First-principles data

Ag2Ga2STe3 (#5), pressure: 4.5 GPa by DFT (r2SCAN) -> volume per atom 26 A^3/atom
barium molybdenum sulfide (Ba3MoS6) (#12) by DFT (PBEsol) -> volume per atom 27 A^3/atom
MgGeAs2 (#122), pressure: 1.5 GPa by MS-PBEl -> volume per atom 25 A^3/atom
hafnium tin platinum sulfide (HfSn2PtS8) (#12) by PET-OMAD-S (machine-learned potential) -> volume per atom 22 A^3/atom
Al4NP2Sb (#115) by LAK -> volume per atom 19 A^3/atom
Y-Rh-Ga compound YRh2Ga2 (#69) by HISS -> volume per atom 18 A^3/atom
Cd3Se2Te (#156) by PET-OMat-S (machine-learned potential) -> volume per atom 32 A^3/atom
Ta-Ni-Cu compound TaNiCu2 (#123) by DFT (r2SCAN) -> volume per atom 13 A^3/atom
AgHg2BSe4 (#82), biaxially strained by +1.6% in the (001) plane by DFT (LDA) -> volume per atom 23 A^3/atom
Zr-V-Mo compound ZrVMo (#156) by DFT (r2SCAN) -> volume per atom 17 A^3/atom
iron platinum silicide (FePtSi2) (#123) by DFT (r2SCAN) -> volume per atom 13 A^3/atom
silver cadmium aluminum selenide (AgCd2AlSe4) (#82), pressure: 2 GPa by MS1 -> volume per atom 26 A^3/atom
MgCdHg2Te4 (Cm) by DFT (LDA) -> volume per atom 34 A^3/atom
Mg-Y-Sc-Pt compound MgYScPt2 (#119) by DFT (r2SCAN) -> volume per atom 21 A^3/atom
barium hafnium oxide (Ba3Hf2O7) (#139) by PET-OMat-S (machine-learned potential) -> volume per atom 16 A^3/atom
La6CuNi3 (Amm2) by DFT (PBEsol) -> volume per atom 24 A^3/atom
Ta4Au (Fmmm) by hybrid DFT (HSE06) -> volume per atom 18 A^3/atom
Sr2PtZn3 (R-3m) by DFT (PBEsol) -> volume per atom 20 A^3/atom
barium platinum arsenide (BaPt2As) (#122), pressure: 1.5 GPa by hybrid DFT (HSE06) -> volume per atom 27 A^3/atom
BiSbOS2 (P4/nmm), +3% biaxial strain in the (001) plane by DFT (LDA) -> volume per atom 21 A^3/atom
silver cobalt tin sulfide (Ag2CoSnS4) (#121), biaxially strained by -0.8% in the (100) plane by DFT (r2SCAN) -> volume per atom 22 A^3/atom
Nb-V-Au compound NbV2Au3 (#123) by MACE-MPA-0 (machine-learned potential) -> volume per atom 16 A^3/atom
D022 NbPd3 (I4/mmm), -1% biaxial strain in the (110) plane by hybrid DFT (HSE06) -> volume per atom 15 A^3/atom; vs experimental value: unstrained NbPd3 (I4/mmm): volume 14.90 Å³/atom (diffraction)
Ta-Co-Ir-Al compound TaCoIrAl (#47) by DFT (PBEsol) -> volume per atom 14 A^3/atom
BaCaOS (P63mc) by DFT (r2SCAN) -> volume per atom 26 A^3/atom
Ti-Rh compound Ti3Rh (#223) by DFT (PBEsol) -> volume per atom 15 A^3/atom
indium aluminum gallium sulfide (In2AlGaS4) (#5) by DFT (PBEsol) -> volume per atom 23 A^3/atom
strontium nickel phosphide (SrNiP) (#187) by MACE-MPA-0 (machine-learned potential) -> volume per atom 20 A^3/atom
Ni-Au compound NiAu (#129) by hybrid DFT (HSE06) (remark: doubtful: the cell isn't fully relaxed) -> volume per atom 15 A^3/atom
sodium palladium carbide (Na2PdC2) (#164) by hybrid DFT (HSE06) -> volume per atom 18 A^3/atom
ordered Ba0.2Sr0.8 (#166) by DFT (PBEsol) -> volume per atom 53 A^3/atom
Co-Ni-Cu-Sn compound CoNi3Cu2Sn2 (#69), pressure: 6 GPa by WC -> volume per atom 12 A^3/atom